First-principles data

Formula & Space group & System & Functional & Remark & Mean atomic volume [Å3/atom] & measured \\
\hline
La2NiO4 & I4/mmm & - & DFT (PBEsol) & not the ground state; doubtful & 12.9 & volume 13.61 Å³/atom (diffraction) \\
Cu5Co3Ni6 & Cm, no. 8 & - & EAM (force field) & - & 11.4 & - \\
Ga2Al2NP3 & P3m1, no. 156 & - & GFN1-xTB (tight binding) & - & 19.7 & - \\
CrRu2Ir6 & C2/m & +0.8% biaxial strain in the (001) plane & DFT (PBEsol) & - & 13.8 & - \\
CuBiS2 & I-42d, no. 122 & - & DFT (PBEsol) & - & 23.6 & CuBiS2 (Pnma): volume 21.81 Å³/atom (diffraction) \\
WMoAs2Br2 & P3m1, no. 156 & - & r2SCAN+rVV10 & - & 20.6 & - \\
rock-salt yttrium antimonide & - & - & hybrid DFT (HSE06) & - & 29.6 & volume 29.28 Å³/atom (diffraction) \\
MnTiVS4 & Cm, no. 8 & - & DFT (PBEsol) & - & 14.8 & - \\
β-tungsten trioxide & Pbcn, no. 60 & external pressure of 8 GPa & hybrid DFT (HSE06) & - & 12.3 & WO3 (P21/c) at ambient pressure: volume 13.22 Å³/atom (diffraction) \\
NaLi2AcSb2 & P-3m1, no. 164 & - & PET-OMat-S (machine-learned potential) & - & 26.1 & - \\
Mo4Rh8Co3Ir & Cm, no. 8 & - & MACE-MPA-0 (machine-learned potential) & - & 13.8 & - \\
La2Pd4GaAl3 & P-4m2, no. 115 & - & PET-OMAD-S (machine-learned potential) & - & 19.2 & - \\
TaNb3C2N2 & P3m1, no. 156 & - & GAM & - & 11.1 & - \\
LiBaAgHfS4 & P-42c, no. 112 & - & DFT (r2SCAN) & - & 24.5 & - \\
ordered Si0.5Sn0.5 & P63mc, no. 186 & - & DFT (r2SCAN) & - & 27.2 & - \\
CdSbO2Cl & C2/m, no. 12 & - & DFT (r2SCAN) & - & 17.7 & - \\
La4In2O & I4/mmm, no. 139 & - & DFT (r2SCAN) & - & 30.3 & - \\
ordered Sn0.5Si2.5C & Pmm2, no. 25 & - & DFT (r2SCAN) & - & 14.7 & - \\
ZrTaSn2S8 & P2/m & - & r2SCAN+D3(BJ) & - & 22.5 & - \\
CsCl-type RuGa & - & +1.5% equibiaxial strain in (001) & DFT (r2SCAN) & - & 13.7 & unstrained RuGa (Pm-3m): volume 13.64 Å³/atom (diffraction) \\
C18H4F4N4O4 & P-1 & - & r2SCAN+D4 & - & 11.0 & - \\
Cd2ZnGe2O7 & P-421m, no. 113 & - & MACE-MPA-0 (machine-learned potential) & - & 14.4 & - \\
CSe2 (carbon diselenide) & Pbcn, no. 60 & - & HSE06+D3 & - & 34.0 & - \\
MgAg2MnO4 & P2/m, no. 10 & -1.5% equibiaxial strain in (001) & MACE-MPA-0 (machine-learned potential) & - & 12.1 & - \\
SnMo2S3Se3 & P3m1 & - & r2SCAN+D3(BJ) & - & 20.7 & - \\
Mo3Mn5 & P4/mmm, no. 123 & - & DFT (PBEsol) & - & 12.5 & - \\
Pd8Ga6SnGe & R3 & +0.5% biaxial strain in the (0001) plane & PET-OMAD-S (machine-learned potential) & - & 15.1 & - \\
Nb6Au7 & R-3m, no. 166 & - & PET-OMat-S (machine-learned potential) & - & 18.2 & - \\
Sc5Co4Sb & P4/mmm, no. 123 & ferromagnetic & DFT (PBEsol) & - & 16.2 & - \\
In3Ga2P5 & R-3m & - & MACE-MPA-0 (machine-learned potential) & - & 19.3 & - \\
zinc-blende tungsten carbide & - & - & BEEF-vdW & - & 13.0 & WC (P-6m2): volume 10.32 Å³/atom (diffraction) \\
WSiO4 & I41md & Imm2 order & DFT (PBEsol) & - & 9.4 & - \\